Calculated properties

Calculations on GaAlB2N4 in P3m1 with DFT-r2SCAN yield a volume per atom of 8.4 Å3/atom.
Calculations on Mn4NiZn5 in Cmmm (+2% biaxial strain in the (001) plane) with PET-OMat-S (machine-learned potential) yield a volume per atom of 13.4 Å3/atom.
With PBE+D3, we obtain for LiCuBr2 in P-4m2 (-1.5% biaxial strain in the (001) plane) (remark: doubtful: it relaxed to a cell whose proportions differ from the given one's by over 8%) a volume per atom of 22.0 Å3/atom.
With DFT-r2SCAN, we obtain for BAs in P6_3/mmc a volume per atom of 12.4 Å3/atom. As measured, BAs (F-43m) has a volume of 13.63 Å³/atom (diffraction).
With PET-OMAD-S (machine-learned potential), we obtain for Ta2CSi in R-3m a volume per atom of 13.7 Å3/atom.
Calculations on ordered YTe0.5Se0.5 in R-3m with DFT-PBEsol yield a volume per atom of 25.6 Å3/atom.
With DFT-PBEsol, we obtain for Ti3Sb in Pm-3n a volume per atom of 17.1 Å3/atom. When it is measured, the volume is 17.76 Å³/atom (diffraction).
Calculations on HfNF in F-43m (-3.6% uniaxial strain along [111]) with DFT-PBEsol yield a volume per atom of 11.1 Å3/atom.
With DFT-PBE, we obtain for GeSi3O8 in Immm a volume per atom of 8.5 Å3/atom.
With DFT-PBE, we obtain for PtNiCu2 in C2/m (+3% biaxial strain in the (010) plane) a volume per atom of 13.2 Å3/atom.
Calculations on MgHf2O5 in Cmcm (+0.75% uniaxial strain along [001]) with DFT-PBEsol yield a volume per atom of 13.1 Å3/atom.
Calculations on In2Al2SbPAs2 in P1 (P1 order with 67% unlike pairs) with PET-OMAD-S+D3(BJ) (machine-learned potential) yield a volume per atom of 25.2 Å3/atom.
Calculations on Ba2SnTiO6 in Fm-3m with DFT-PBEsol yield a volume per atom of 13.3 Å3/atom.
Calculations on YScTa2Ga4As4 in C222 (+2% uniaxial strain along [100]) with MACE-MPA-0 (machine-learned potential) yield a volume per atom of 17.3 Å3/atom.
Calculations on GaAlNAs in P3m1 (-3% biaxial strain in the (0001) plane) with PET-OMAD-S (machine-learned potential) yield a volume per atom of 15.4 Å3/atom.
With DFT-PBE, we obtain for SnCSi6 in P-42m (-1.5% biaxial strain in the (001) plane) a volume per atom of 18.7 Å3/atom.
Calculations on HfTaGeO6 in Imm2 (at 5 GPa) with DFT-PBEsol yield a volume per atom of 10.0 Å3/atom.
Calculations on Cs2PtC2 in P-3m1 with PET-MAD-S 1.6 (machine-learned potential) yield a volume per atom of 29.0 Å3/atom. Measurements on Cs2PtC2 (P-3m1) find a volume of 28.71 Å³/atom (diffraction).
Calculations on ceria (CeO2) in Fm-3m (+1% biaxial strain in the (111) plane) with DFT-PBEsol yield a volume per atom of 13.2 Å3/atom. In the lab, unstrained CeO2 (Fm-3m) shows a volume of 13.19 Å³/atom (295 K, diffraction).
With CHGNet 0.3.0 (machine-learned potential), we obtain for MnCoSn2O6 in R3 (-1.5% biaxial strain in the (0001) plane) (remark: not the ground state) a volume per atom of 11.9 Å3/atom.
Calculations on Mg2Pb in Fm-3m (-3% uniaxial strain along [001]) with PW91 yield a volume per atom of 27.4 Å3/atom. Experimentally, unstrained Mg2Pb (Fm-3m) has a volume of 26.38 Å³/atom (293 K, diffraction).
With DFT (LDA), we obtain for Al3SbAs2 in P3m1 (-4.5% biaxial strain in the (0001) plane) a volume per atom of 22.7 Å3/atom.
Calculations on Cs2Se in P6_3/mmc (at 2 GPa) with DFT-r2SCAN yield a volume per atom of 38.0 Å3/atom.
With PBE+D3, we obtain for Mg3ZnO4 in P4/mmm a volume per atom of 9.5 Å3/atom.